{"compound": "InLi2Sn", "space_group": "No. 225", "method": "r²SCAN", "volume [Å³ per atom]": 19}
{"compound": "BCr", "space_group": "No. 63", "system": "uniaxial strain ∥ [010]: +2%", "method": "PET-OMat-S (machine-learned potential)", "elastic strain energy [meV/atom]": 4.965, "tension-positive uniaxial stress [GPa]": 9.422}
{"compound": "ordered Si0.5Ge0.5", "space_group": "No. 40", "system": "uniaxial strain ∥ [100]: -0.8%", "experiment": "Si0.5Ge0.5 (diamond-type random alloy, Fd-3m): highest zone-centre phonon 490 cm⁻¹ (film, 300 K, Raman scattering)", "method": "LDA", "remark": "without LO-TO splitting", "highest Γ-point phonon frequency [cm-1]": 486}
{"compound": "BiSc3Se3Te3", "system": "ultrathin sheet", "method": "rSCAN", "hole effective mass mh* harmonically averaged over directions [mₑ]": 0.406}
{"compound": "ordered Mg0.5Zn0.5Li3", "space_group": "No. 123", "method": "LAK", "DOS within ~0.2 eV of EF [states/eV per atom]": 0.391}
{"compound": "ordered Sc0.6In0.4N", "space_group": "No. 139", "system": "(001) biaxial strain, ε∥ = +1.5%, ε⊥ = 0", "method": "r2SCAN+D3(BJ)", "elastic strain energy [meV/atom]": 7.700, "average in-plane normal stress (+ tensile, − compressive) [GPa]": 6.690}
{"compound": "tetragonal O3PbTi", "space_group": "No. 99", "system": "under an applied pressure of 7.5 GPa", "experiment": "O3PbTi (perovskite, P4mm) at ambient pressure: static permittivity 200 (approximate value)", "method": "GGA-PBEsol", "static relative permittivity": 404}
{"compound": "GeIn2O8Zn3", "space_group": "No. 8", "method": "LDA", "conduction-band effective mass [mₑ]": 0.18}
{"compound": "C3N5Nb6Zr2", "space_group": "No. 156", "system": "ε_biax = -1.5% in the (0001) plane", "method": "PET-MAD-S 1.6 (machine-learned potential)", "elastic strain energy [meV/atom]": 6.630, "average in-plane normal stress (+ tensile, − compressive) [GPa]": -5.970}
{"compound": "CoNiCu2", "space_group": "P3m1", "system": "-0.8% biaxial strain in the (0001) plane", "method": "LDA", "calculated band-gap energy [eV]": 0.0}
{"compound": "BaBiFS2", "space_group": "No. 129", "method": "PBEsol+D3(BJ)", "calculated band-gap energy [eV]": 0.7}
{"compound": "6H-CSi", "space_group": "No. 186", "experiment": "formation enthalpy -65.2 kJ/mol (6H, 298 K)", "method": "GGA-PBE", "remark": "doubtful: it includes the strain energy of another functional's geometry", "formation energy from the elements [eV/atom]": -0.3}
{"compound": "zinc-blende BeS", "space_group": "No. 216", "experiment": "band gap 5.5 eV", "method": "GW (G₀W₀@PBE)", "calculated band-gap energy [eV]": 4.5}
{"compound": "NiSiV", "space_group": "No. 216", "system": "at the lattice parameters of TaNiSi", "method": "GGA-PBE", "calculated band-gap energy [eV]": 0.0}
{"compound": "Al3CoCuNi", "space_group": "No. 156", "method": "PET-OMat-S (machine-learned potential)", "remark": "without LO-TO splitting", "highest Γ-point phonon frequency [cm-1]": 333}
{"compound": "Fe2I2O5Sr3", "space_group": "No. 139", "method": "PBE+D2", "remark": "doubtful: it includes the strain energy of another functional's geometry", "formation energy from the elements [eV/atom]": -2.2}